Simulation summary

DFT (PBEsol) gives ordered Ga0.4Al0.6As(11-20) surface (Cm) (8.0 Å slab) an ionization potential (IP) of 5.23 eV.
PET-MAD-S 1.6 (machine-learned potential) predicts that w-BN (P63mc) has a volume per atom of 5.9 Å³/atom. As measured, BN (F-43m) has a volume of 5.91 Å³/atom (diffraction).
DFT (PBE) predicts that the (10-10) surface of δ′-NbN (P63/mmc) (7.8 Å film) has a density of states N(E) averaged over approximately EF ± 0.2 eV of 0.469 states/eV per atom.
PET-MAD-S 1.6 (machine-learned potential) gives β-N4Si3 (P6_3/m) an E_f of -1.31 eV atom⁻¹. Experiment gives it a formation enthalpy of -828 kJ/mol (powder, 298.15 K, fluorine combustion calorimetry).
PET-OMat-S (machine-learned potential) gives MoN2Ti3 (Imm2) (remark: without LO-TO splitting) a highest optical phonon frequency at Γ of 633 cm^-1.
DFT (r2SCAN) predicts that a neutral Te vacancy (V(Te)) (site 5 of 5) in ordered W0.5Mo0.5Te1.25S0.25Se0.5 (Cm) (24-atom supercell, referenced to the pure elements) (remark: doubtful: it includes the strain energy of another functional's geometry) has an energy of formation of 2.18 eV.
HSE06@PBE predicts that ordered Li0.5Na0.5AgO (C2/c) has a theoretical energy band gap of 2.07 eV.
DFT (PBE) gives PVZr(100) surface (Pnma) (9.8 Å slab) a density of states N(E) averaged over approximately EF ± 0.2 eV of 0.683 states/eV per atom.
B3LYP predicts that ordered Mg0.8Cd0.2S (R3m) has a theoretical largest energy gap near the Fermi level of 3.648 eV and a theoretical energy gap between occupied and unoccupied states of 3.648 eV.
PBE+D3(BJ) predicts that ordered In0.4Ga0.6P0.2As0.8(100) surface (I-4m2) (8.2 Å slab) (remark: doubtful: it includes the strain energy of another functional's geometry) has a γ_surf of 0.76 J/m².
DFT-LDA predicts that a free-standing 2D crystal of O4PdW (Cmmm) (layer number N = 1) (remark: doubtful) has an E_vac − EF of 6.84 eV.
HSE06@PBE gives NaS2(110) surface (I-42d) (10.3 Å slab) a theoretical Eg (direct) of 2.924 eV.